DFT results

formula; symmetry; case; method; cell volume per atom [Å3/atom]; lab value
Fe4Co2Al3Si3; Imm2, orthorhombic; -; MACE-MPA-0 (machine-learned potential); 10.8; -
ZrZn2Ge; P4/mmm; -; SCAN+rVV10; 16.0; -
InHf4N4; I4/m, tetragonal; -; optB88-vdW; 14.3; -
MoRu3; P6_3/mmc, hexagonal; -; PET-OMAD-S (machine-learned potential); 13.8; -
Sr2PtP; Amm2, orthorhombic; -; DFT (LDA); 24.9; -
MoAl4; I4/m, tetragonal; -; optB88-vdW; 15.4; -
Ge4S5Te3; P3m1, trigonal; -; r²SCAN+rVV10; 22.6; -
MgZn2S3; P3m1, trigonal; -; PET-OMAD-S (machine-learned potential); 20.3; -
Na2LuScSeS3; Pm, monoclinic; -; DFT (PBEsol); 21.1; -
Nb3Au; Pm-3n, cubic; ε_biax = +3% in the (111) plane; DFT (LDA); 17.6; unstrained Nb3Au (Pm-3n): volume 17.56 Å³/atom (diffraction)
LuNbAl4; F-43m, cubic; -; r²SCAN-L; 17.1; -
LaRu2SiGeN; I4mm; -; DFT (r2SCAN); 16.7; -
La2MnO4; I4/mmm; at 16 GPa; HSE12; 13.1; -
Ba2LaTaO6; C2/m, monoclinic; -; DFT (r2SCAN); 16.2; -
Ag2CdSiTe4; I-42m, tetragonal; -; DFT (r2SCAN); 31.6; -
Si2N2O; Cmc21; -; DFT (PBEsol); 12.0; volume 11.70 Å³/atom (diffraction)